Calculated properties

Task: estimate the MACE-MPA-0 (machine-learned potential) result for Ag1 In1 O8 Se2 [C2/m].
Answer: minimum optical phonon frequency ω_min at the Γ point (imaginary modes negative) 25.63 cm^-1

Q: What does HSE06 give for Al1 Cl6 Cs2 Li1 [Fm-3m]?
A: The ΔE_f is -1.9 eV atom⁻¹.

Q: What does AM05 give for Bi4 Ge1 Mg2 Si1 [I-4]?
A: The Hill shear modulus is 13.36 GPa, the polycrystalline Young's modulus (Hill) is 35.64 GPa, the elastic constant C11 is 50.25 GPa, the elastic constant C12 is 30.12 GPa, the elastic constant C13 is 30.09 GPa and the elastic constant C33 is 42.82 GPa.

Q: What does MACE-MPA-0 (machine-learned potential) give for Se1 V1 [P63/mmc] (-1% uniaxial deformation along [0001]) (remark: not the ground state)?
A: The minimum optical phonon frequency ω_min at the Γ point (imaginary modes negative) is 158.7 cm^-1.

Q: What does MACE-MPA-0 (machine-learned potential) give for Ba1 Hf3 S8 Sr1 [Cm]?
A: The θ_D from the mean sound velocity is 209.8 K.

Q: What does r²SCAN+D3(BJ) give for S3 Te1 W2 [Pm]?
A: The volume per atom is 20 Å3/atom.

Q: What does HSE06+D3(BJ) give for S1 Te5 Zn6 [Cm] (+2% isotropic strain within the (001) plane)?
A: The minimum optical phonon frequency ω_min at the Γ point (imaginary modes negative) is 41.30 cm^-1.

Q: What does GGA-PBEsol give for VPbO2 [R-3m] (+3% uniaxial strain along [1-100], other dimensions held) (remark: doubtful)?
A: The strain energy is 3.721 meV per atom.

Q: What does SevenNet-0 (machine-learned potential) give for Ag2 La1 Mg1 Zn2 [P-3m1] (remark: without LO-TO splitting)?
A: The maximum zone-center phonon frequency (no LO-TO splitting) is 167 cm^-1.

Task: estimate the HSE06 result for Al1 Cu2 Ga1 Te4 [I-4].
Answer: computed minimum direct band gap 1.649 eV
Experiment gives Al1 Cu2 Ga1 Te4 (alloy, I-42d) a band gap of 1.45 eV (nanostructure).

Q: What does GGA-PBEsol give for La1 Ru1 Sn3 [I4mm]?
A: The minimum optical phonon frequency ω_min at the Γ point (imaginary modes negative) is 72.56 cm^-1, the ρ_ab (phonon-limited, 300 K) is 34.84 micro-ohm cm, the phonon-limited resistivity along the c axis at room temperature is 18.31 micro-ohm cm, the total EPC strength λ is 0.278 and the 300 K electron mean free path is 8.670 nm.

Q: What does AM05 give for B2NP [I-42d]?
A: The ΔE_f is -0.6 eV atom⁻¹.

Task: estimate the r²SCAN result for MgZnGeSe3S [P1].
Answer: B_0 40 GPa

Q: What does HSE06 give for Cs1 Li2 Rb1 Se2 [P4mm]?
A: The elastic constant C13 is 12.46 GPa, the elastic constant C33 is 24.20 GPa, the elastic constant C44 is 9.46 GPa, the Poisson's ratio (Voigt–Reuss–Hill average) is 0.241, the aggregate compressional wave velocity V_P is 3.039 km s⁻¹ and the aggregate shear-wave velocity V_S is 1.776 km s⁻¹.

Task: estimate the r²SCAN result for Cd1 Mg1 O2 [R3m].
Answer: cell parameter a 3.373 Å, c 17.07 Å, ρ_calc 4.997 g/cm^3, mean nearest-neighbour distance 2.022 Å, shortest O–X distance (X in the first shell) 1.940 Å and longest center-to-vertex distance in the O coordination polyhedron 2.202 Å

Task: estimate the GGA-PBEsol result for LiO [P42/mnm] (-0.8% uniaxial strain along [100]).
Answer: volume per atom 10 Å3/atom
Measurements on unstrained LiO (P63/mmc) find a volume of 8.37 Å³/atom (diffraction).

Q: What does optB88-vdW give for Al1 In1 Sc1 [F-43m]?
A: The ΔE_f is -0.1 eV atom⁻¹.

Q: What does GGA-PBEsol give for As1 Ge1 O6 V1 [P312]?
A: The ΔE_f is -1.6 eV atom⁻¹.

Task: estimate the HSE06 result for BaNi2P2 [I4/mmm] (+3.6% biaxial strain in the (001) plane) (remark: without LO-TO splitting).
Answer: maximum zone-center phonon frequency (no LO-TO splitting) 316 cm^-1

Q: What does r²SCAN give for Br5 Cs2 Hf1 I1 [I4mm]?
A: The minimum optical phonon frequency ω_min at the Γ point (imaginary modes negative) is 24.23 cm^-1, the orientationally averaged electronic relative permittivity ε_r,∞ is 3.227, the long-wavelength index of refraction (isotropic average) is 1.796 and the optical birefringence (extraordinary minus ordinary) is 0.029.

Task: estimate the PET-OMAD-S+D3(BJ) (machine-learned potential) result for In4GaN5 [Imm2] (remark: without LO-TO splitting).
Answer: maximum zone-center phonon frequency (no LO-TO splitting) 627 cm^-1

Q: What does HSE06 give for Ge2 Nb3 Si1 W3 [P-62m]?
A: The volume per atom is 16 Å3/atom.

Task: estimate the r²SCAN result for Ge3 Ti2 Zn1 [Amm2] (+1% isotropic strain within the (100) plane).
Answer: longest center-to-vertex distance in the Ti coordination polyhedron 3.257 Å and (100) out-of-plane strain -0.691 %

Q: What does r²SCAN give for Al1 Cu1 Pd1 Rh1 [F-43m] (at a pressure of 12 GPa)?
A: The cell parameter a is 5.850 Å, the ρ_calc is 9.948 g/cm^3, the mean nearest-neighbour distance is 2.533 Å, the shortest Cu–X distance (X in the first shell) is 2.533 Å, the longest center-to-vertex distance in the Cu coordination polyhedron is 2.533 Å and the ΔV/V is -5.247 %.

Q: What does HSE06 give for B2 Fe1 O4 [C2/c] (remark: not the ground state)?
A: The ⟨d_NN⟩ (Fe site, 6-fold coordination) is 2.172 Å.

Task: estimate the r²SCAN result for Ce1 Cl6 Cs1 K2 [R3].
Answer: Hill shear modulus 4.31 GPa, polycrystalline Young's modulus (Hill) 11.72 GPa, elastic constant C11 21.22 GPa, elastic constant C12 14.01 GPa, elastic constant C13 10.36 GPa and elastic constant C33 15.53 GPa

Task: estimate the HSE06 result for Ge1 Ta1 V1 [P4/nmm].
Answer: mean density of states in a window of roughly ±0.4 eV centred on E_F 0.393 states/eV per atom

Q: What does HSE06 give for Cd3 S3 Te1 Zn1 [R3m]?
A: The computed bandgap energy is 1.7 eV.

Task: estimate the r²SCAN result for Cd1 Hg1 S1 Te1 [P3m1].
Answer: cell parameter a 4.398 Å, c 7.237 Å, ρ_calc 6.474 g/cm^3, mean nearest-neighbour distance 2.636 Å and mean interatomic distance between mercury and its 4 nearest neighbouring atoms 2.733 Å

Task: estimate the r²SCAN result for Be5 Hg1 S3 Se3 [P3m1].
Answer: ρ_calc 4.581 g/cm^3, mean nearest-neighbour distance 2.192 Å, cell parameter a 3.644 Å, c 18.24 Å and ⟨d_NN⟩ (Be site, 4-fold coordination) 2.208 Å

Q: What does r²SCAN give for C1 F2 La2 [P-3m1]?
A: The minimum optical phonon frequency ω_min at the Γ point (imaginary modes negative) is 90.56 cm^-1, the directionally averaged lattice thermal conductivity κ_L at room temperature is 2.615 W/(m K), the phonon thermal conductivity perpendicular to the c-axis at room temperature is 2.796 W/(m K) and the direction-averaged lattice contribution to the thermal conductivity at room temperature with every element isotopically pure is 2.615 W/(m K).

Task: estimate the PET-MAD-S 1.6 (machine-learned potential) result for La4 N2 S3 [C2/c] (-1.5% uniaxial deformation along [010]).
Answer: volume per atom 24 Å3/atom